Calculated properties

Cd3ZnTe2Se2 [C2] / r²SCAN / net moment 0.00 μB per atom
RbVWBr6 [P3] / r²SCAN+U+rVV10 / largest atomic moment 2.51 μB / magnetisation 0.00 T / lead of parallel spins over the best other order -145 meV per magnetic atom
BeGeN2 [Pna21] / r²SCAN / bulk modulus 208 GPa / shear modulus 157 GPa / Young's modulus 377 GPa
LiCrC [F-43m] / PBE / energy of formation 0.23 eV per atom
Li6Cd3As4 [P-42m] / r²SCAN / volume 18.6 Å³ per atom
AcPtGe [P63/mmc] / r²SCAN / net moment 0.00 μB per atom
PdF4 [I-4] / r²SCAN / volume 14.1 Å³ per atom [measured: PdF4 (Fdd2): volume = 12.57 Å³/atom (diffraction)]
Rb2Co3Pd14 [R-3m] / r²SCAN / largest atomic moment 2.38 μB / magnetisation 0.36 T / size of the spin polarisation at Fermi level 55 % / lead of parallel spins over the best other order 57 meV per magnetic atom
zincblende MnSb / r²SCAN / volume 29.8 Å³ per atom [measured: MnSb (P63/mmc): volume = 21.26 Å³/atom (diffraction)]
NiMnO2 [R-3m], double counting: following, kelvin: 600 / PBEsol+DMFT at 600 K / magnetic ions' share of the states at the poorer edge of the gap by DMFT, taken as 0 if there is no gap or a wide band sets it 0.0 %
MnSe [P-3m1] / r²SCAN / volume 25.4 Å³ per atom [measured: MnSe (P63mc): volume = 24.70 Å³/atom (diffraction)]
PtAu [P4/mmm] / r²SCAN / density 19.85 g/cm³ / cohesive energy 4.53 eV/atom / states at Fermi level 0.71 per eV per atom
TbPd2Cd4 [I4/mmm] / r²SCAN / density 9.82 g/cm³ / energy above competing phases 129 meV/atom / states at Fermi level 0.44 per eV per atom
MgSnP2 [I-42d] / PBE / energy of formation -0.34 eV per atom
Tl3Ge2F11 [I4/mmm] / r²SCAN / energy of formation -2.48 eV per atom
O3-NiO2 / r²SCAN / volume 10.3 Å³ per atom
Sr2NiFeO6 [P4/mmm] / r²SCAN / largest atomic moment 2.81 μB / magnetisation 0.46 T / size of the spin polarisation at Fermi level 41 % / lead of parallel spins over the best other order 65 meV per magnetic atom [measured: SrFe0.5Ni0.5O3 (alloy, Pm-3m): saturation moment per atom = 0.36 μB (5 K, SQUID magnetometry)]
Li4MnOCl4 [P3m1] / r²SCAN / volume 15.9 Å³ per atom
TiVF6 [P21/c] / r²SCAN+U / volume 14.1 Å³ per atom
elpasolite Rb2NaAlF6 / r²SCAN / volume 14.2 Å³ per atom
K2Ca8Pb3Bi2 [I4/mmm] / PBE / computed band gap 0.75 eV
CaGdAgS3 [C2/m] / r²SCAN+rVV10 / lead of parallel spins over the best other order -2 meV per magnetic atom
CsRhCl3 [Pm-3m] / r²SCAN+rVV10 / spin polarisation of a current along its best direction 0.0 % / largest altermagnetic splitting 0.00 eV / mean altermagnetic splitting 0.000 eV
RbCrO2 [R-3m] / r²SCAN+U / density 5.40 g/cm³ / energy above competing phases 22 meV/atom
CaBe2Ge2-type UCo2P2 / r²SCAN / energy of formation -0.89 eV per atom
CsLi5S3 [P4/nmm] / r²SCAN / density 2.56 g/cm³ / energy above competing phases 17 meV/atom / cohesive energy 3.39 eV/atom
Ca2Zn2P2Te [P63/mmc] / r²SCAN+rVV10 / energy of formation -1.10 eV per atom
BaSb2O6 [P-31m] / r²SCAN+rVV10 / energy of formation -2.13 eV per atom
beta-MnO2 [P42/mnm] / r²SCANh / computed band gap 1.95 eV [measured: band gap = 0.25 eV (pyrolusite)]
Mg2Cd2O3(OH)2 [P-3m1] / r²SCAN+rVV10 / bulk modulus 97 GPa
La4OsI5 [C2/m] / r²SCAN+rVV10 / energy of formation -1.36 eV per atom
Sc2IrIn8 [P4/mmm] / r²SCAN / volume 22.2 Å³ per atom